Computed values

Formula; Space group; Theory; Remark; Result; experiment
Fm-3m RbF (100)/I4/mmm Bi2O2Se (112) interface; -; r2SCAN+rVV10 with HSE06 band edges; -; "VBO (RbF − Bi2O2Se) -3.53 eV; CBO (RbF − Bi2O2Se) 3.26 eV"; -
junction between InP and Ge1−xSnx (x = 0.125) (substrate: In0.75Ga0.25P(110)); -; HSE06 + spin-orbit coupling; -; "VBO (InP − Ge0.875Sn0.125) -0.958 eV; theoretical band gap E_g of InP 1.43 eV; theoretical band gap E_g of Ge0.875Sn0.125 0.225 eV"; -
bilayer of RuOCl2; -; r2SCAN+rVV10; this method failed a lab check: normal stiffness; out-of-plane interlayer force constant per unit area 50.9 GPa/nm; -
film of Cmcm TiSi2 (021) on F-43m ZnS (110); -; r2SCAN+rVV10; -; "shortest nearest-neighbour distance across the interface 2.17 Å; interface dipole potential step ΔV 0.381 eV"; -
PdCoO2/AlGaAs2 (001) Schottky junction; -; r2SCAN with HSE06 band edges; "this method failed a lab check: a barrier's change between two contacts on one III–V crystal; this method failed a lab check: a barrier's change between two nitrides or other such compounds on Si or Ge"; "n-type SBH 1.47 eV; p-type SBH 0.270 eV"; -
Pnma Ir2Si (001) contact to Pnma Ca2GeO4 (010); -; r2SCAN+rVV10 with HSE06 band edges; this method failed a lab check: a barrier's change between two metals on one substrate; "n-type SBH 1.63 eV; p-type SBH 3.82 eV"; -
Fm-3m CaF2 (110)/Pnma CaTiO3 (001) interface; -; r2SCAN+rVV10 with HSE06 band edges; -; "VBO (CaF2 − CaTiO3) -2.15 eV; CBO (CaF2 − CaTiO3) 3.42 eV"; -
Zr3BeB5; Amm2; DFT (r2SCAN); -; cell volume per atom 10.7 Å^3/atom; -
film of P21/c Ag2SiS3 (10-1) on I41/amd HfSiO4 (100); -; r2SCAN+rVV10; -; "work of separation 0.465 J m-2; shortest nearest-neighbour distance across the interface 1.70 Å; interface dipole potential step ΔV 1.08 eV"; -
film of F-43m ZnS (110) on Immm K2PtS2 (011); -; r2SCAN+rVV10; -; "work of separation 0.359 J m-2; shortest nearest-neighbour distance across the interface 2.42 Å; interface dipole potential step ΔV 1.77 eV"; -
ScTc2SiC; Cmcm; DFT (r2SCAN); -; magnetic moment per atom 0.00 μ_B/atom; -
P-62m Pd2Si (11-21) contact to R-3m LiCoO2 (0001); -; r2SCAN+rVV10 with HSE06 band edges; this method failed a lab check: a barrier's change between two metals on one substrate; "n-type SBH 2.49 eV; p-type SBH 1.76 eV"; -
junction between In0.3125Ga0.6875As0.25Sb0.75 and In0.125Al0.875As0.1875Sb0.8125 (substrate: GaSb(001)); -; HSE06 + spin-orbit coupling; -; "CBO (In0.125Al0.875As0.1875Sb0.8125 − In0.3125Ga0.6875As0.25Sb0.75) 0.790 eV; VBO (In0.3125Ga0.6875As0.25Sb0.75 − In0.125Al0.875As0.1875Sb0.8125) 0.383 eV; theoretical band gap E_g of In0.3125Ga0.6875As0.25Sb0.75 0.313 eV; theoretical band gap E_g of In0.125Al0.875As0.1875Sb0.8125 1.49 eV"; -
WC on BeTe(001); -; DFT (r2SCAN); -; areal energy density of the interface 2.74 J m-2; -
film of F-43m CdS (111)B on F-43m AlAs (111)A, coincidence cell 3; -; r2SCAN+rVV10; -; "work of separation 2.19 J m-2; shortest nearest-neighbour distance across the interface 2.29 Å; interface dipole potential step ΔV 0.457 eV"; -
Ta3WCN3; Pmm2; DFT (r2SCAN); -; E_f -1.02 eV/atom; -
film of Pm-3m TiRu (100) on Fm-3m MgO (100), coincidence cell 2; -; r2SCAN+rVV10; -; "shortest nearest-neighbour distance across the interface 2.21 Å; interface dipole potential step ΔV 1.37 eV"; -
F-43m BN(100) on I4/mcm Ba3SiO5(001); -; r2SCAN+rVV10; -; "work of separation 2.47 J m-2; shortest nearest-neighbour distance across the interface 1.43 Å; interface dipole potential step ΔV 5.78 eV"; -
V(110) on Zr-ended SrZrO3(010) (orthorhombic perovskite structure); -; r2SCAN+rVV10 with HSE06 band edges; -; n-type SBH 1.17 eV; -
tristrontium aluminate (Sr3Al2O6); I4/mmm; G0W0 from r2SCAN, before the exciton; -; theoretical G0W0 band gap without excitonic effects 4.54 eV; -
Fm-3m Pt(100) on I-42d ZnSnSb2(100); -; r2SCAN+rVV10 with HSE06 band edges; this method failed a lab check: a barrier's change between two metals on one substrate; "n-type SBH 0.617 eV; p-type SBH -0.255 eV"; -
potassium tantalate (KTaO3); Fd-3m; DFT (r2SCAN); -; E_f -2.88 eV/atom; KTaO3 (perovskite, Pm-3m): formation enthalpy = -1408 kJ/mol (powder, calorimetry)
Pmmn Cu3Ge (100) contact to R-3c InF3 (0001); -; r2SCAN+rVV10 with HSE06 band edges; this method failed a lab check: a barrier's change between two metals on one substrate; "n-type SBH 1.24 eV; p-type SBH 5.20 eV"; -
junction between InxGa1−xN (x = 0.125) and AlxGa1−xN (x = 0.6875) (substrate: GaN(10−10)); -; HSE06 + spin-orbit coupling; this method failed a lab check: barrier for holes; VBO (In0.125Ga0.875N − Al0.6875Ga0.3125N) 0.509 eV; -